Q: What does r2SCAN give for Ca3Hg2P4 (C2/m, monoclinic) (on the lattice of Ca3Zn2P4)?
A: The density of states within about 0.2 eV of the Fermi level is 0.076 states/eV per atom.

Task: estimate the PBEsol result for Nb5Ru3 (P4/mmm, tetragonal).
Answer: density of states within about 0.2 eV of the Fermi level 1.176 states/eV per atom

Q: What does rev-vdW-DF2 give for WRuAl2 (Amm2) (on the lattice of WRuIr2)?
A: The density of states within about 0.2 eV of the Fermi level is 0.750 states/eV per atom.

Task: estimate the PBEsol result for Nb2Pt (I4/mcm) (-0.8% biaxial strain in the (001) plane).
Answer: density of states within about 0.2 eV of the Fermi level 0.959 states/eV per atom, energy relative to the unstrained cell 3.186 meV/atom and mean in-plane stress, positive in tension -3.647 GPa

Task: estimate the PBEsol result for Sc2WB6 (P6/mmm, hexagonal).
Answer: density of states within about 0.2 eV of the Fermi level 0.112 states/eV per atom, shear modulus (Hill average) 243.3 GPa, Young's modulus (Hill average) 552.0 GPa, elastic constant C11 613.9 GPa, elastic constant C12 54.34 GPa and elastic constant C13 128.7 GPa

Task: estimate the rev-vdW-DF2 result for LaYGa2Zn2 (P-3m1, trigonal).
Answer: density of states within about 0.2 eV of the Fermi level 0.544 states/eV per atom

Q: What does HSE06 give for Co3Ag2Ni3 (P3m1, trigonal)?
A: The density of states within about 0.2 eV of the Fermi level is 0.307 states/eV per atom, the spin polarisation near the Fermi level is -24.48 % and the largest spin moment on one atom is 2.241 μB.

Task: estimate the r2SCAN result for Nd3SnN (Pm-3m, cubic).
Answer: density of states within about 0.2 eV of the Fermi level 1.321 states/eV per atom, spin polarisation near the Fermi level 80.51 % and largest spin moment on one atom 3.030 μB

Q: What does OFR2 give for TaIr2Cu (I4/mmm, tetragonal) (+1.6% biaxial strain in the (001) plane, other dimensions held)?
A: The density of states within about 0.2 eV of the Fermi level is 0.518 states/eV per atom, the mean Fermi velocity is 5.311 10⁵ m/s, the energy relative to the unstrained cell is 12.31 meV/atom and the mean in-plane stress, positive in tension is 8.653 GPa.

Task: estimate the r2SCAN+SOC result for PtAu4 (I4/m, tetragonal) (+1.5% biaxial strain in the (100) plane).
Answer: density of states within about 0.2 eV of the Fermi level 0.339 states/eV per atom, energy relative to the unstrained cell 2.044 meV/atom and mean in-plane stress, positive in tension 1.289 GPa

Q: What does SCAN give for Co2FeSi (Fm-3m, cubic)?
A: The density of states within about 0.2 eV of the Fermi level is 0.204 states/eV per atom, the mean Fermi velocity is 7.949 10⁵ m/s, the spin polarisation near the Fermi level is 39.66 % and the largest spin moment on one atom is 3.083 μB.
When Co2FeSi (Fm-3m) is measured, the ordered moment is 2.6 μB (L2_1 full Heusler, for Fe, 300 K, XMCD at L2).

Q: What does PBEsol give for β-nickel monoaluminide (+2% uniaxial strain along [110])?
A: The density of states within about 0.2 eV of the Fermi level is 0.421 states/eV per atom, the mean Fermi velocity is 6.916 10⁵ m/s, the energy relative to the unstrained cell is 3.708 meV/atom and the uniaxial stress, positive in tension is 4.929 GPa.